DFT results

crystal; space group; system; functional; result; experimental value
SbPO4; P21/m; -; DFT-PBE; "calculated density 4.01 g cm⁻³; energy relative to the most stable decomposition products -115 meV/atom; cohesive energy (E_coh) 4.97 eV per atom"; density 4.45 g/cm³ (X-ray density)
La2AlO3N; I4mm; -; DFT-HSE06; magnetization M 0.00 μB per atom; -
RbTlHg2Br6; P21/m; no spin; r2SCAN+rVV10; formation energy -0.91 eV per atom; -
PbSn2BrF5; Cm; -; r2SCAN+rVV10; formation energy -2.25 eV per atom; -
SrCdSb2; P21/m; -; r2SCAN+rVV10; theoretical energy band gap 0.00 eV; -
ZrTiSb; I4/mmm; -; DFT-PBE; magnetization M 0.00 μB per atom; -
CsCdI3; C2/m; -; DFT-HSE06; volume 59.1 Å³ per atom; -
beta-Si3N4; -; -; DFT-HSE06; theoretical energy band gap 5.77 eV; Si3N4 (cubic spinel, Fd-3m): band gap 4.8 eV (powder, soft X-ray absorption and emission spectroscopy)
Rb2MgI4; I4/mmm; -; r2SCAN+rVV10; theoretical smallest valence-to-conduction band separation at the same k-point 3.54 eV; -
Ni5In2Si6O20; P-1; -; r2SCAN+U; "calculated density 4.94 g cm⁻³; energy relative to the most stable decomposition products 51 meV/atom"; -
CsTaS5; P21; -; r2SCAN+rVV10; volume 29.6 Å³ per atom; -
K5Co8S10; P1; -; DFT-r2SCAN; "maximum local magnetic moment 2.18 Bohr magnetons; magnetization 0.12 T; ferromagnetic stabilization energy relative to the lowest competing magnetic order -86.7 meV per magnetic atom"; -
KNaB2O4; Pmn21; -; DFT-HSE06; theoretical energy band gap 5.70 eV; -
Mn3CrO6; Ia-3; -; DFT-r2SCAN; "calculated density 5.05 g cm⁻³; energy relative to the most stable decomposition products -18 meV/atom; cohesive energy (E_coh) 5.21 eV per atom"; -
CaPt6B2; Cmcm; -; DFT-PBE; volume 17.0 Å³ per atom; -
Mg5CdS6; P3m1; -; r2SCANh; magnetization M 0.00 μB per atom; -